Simulation summary

Crystal  Space group  System  Theory  Atomic volume [A^3/atom]  measured
SnCu  R-3m  -  TPSS  19  SnCu (P63/mmc): volume = 19.33 Å³/atom (diffraction)
Cu2Ga3NiZr3  No. 189  -  r2SCAN meta-GGA  16  -
Al4As3Ga2N3  No. 8  +0.8% uniaxial strain along [100]  DFT (PBEsol)  16  -
Ba5O15Ta4  No. 164  +2% biaxial strain in the (0001) plane  DFT (PBEsol)  14  unstrained Ba5O15Ta4 (P-3m1): volume = 14.23 Å³/atom (diffraction)
cubic CaO3Si perovskite  -  +1.5% biaxial strain in the (110) plane  HSE06 hybrid DFT  9  unstrained CaO3Si (P-1): volume = 13.36 Å³/atom (diffraction)
GeMgO4Zn  No. 74  -  DFT (PBEsol)  10  -
CuHfSn  No. 216  -  r2SCAN meta-GGA  19  -
AlAuS4Sn  No. 82  -  HSE06 hybrid DFT  24  -
B2PSb  No. 160  +3% biaxial strain in the (11-20) plane  PET-OMat-S (machine-learned potential)  16  -
Pt2TaV  No. 123  -  DFT (PBEsol)  15  -
Mg2Si  Fm-3m  +1% uniaxial strain along [111]  vdW-DF3-opt2  21  unstrained Mg2Si (Fm-3m): volume = 21.22 Å³/atom (diffraction)
MoTa7  No. 123  -  EAM (force field)  18  -
Cu2GePd3  No. 65  -1% uniaxial strain along [010]  DFT (PBEsol)  13  -
AlCuNiTi  No. 216  -1% biaxial strain in the (001) plane  HSE12s  13  -
AuTa2  No. 69  -  DFT (PBEsol)  17  -
HgSiSr  No. 194  +1.6% uniaxial strain along [0001]  DFT-LDA  24  -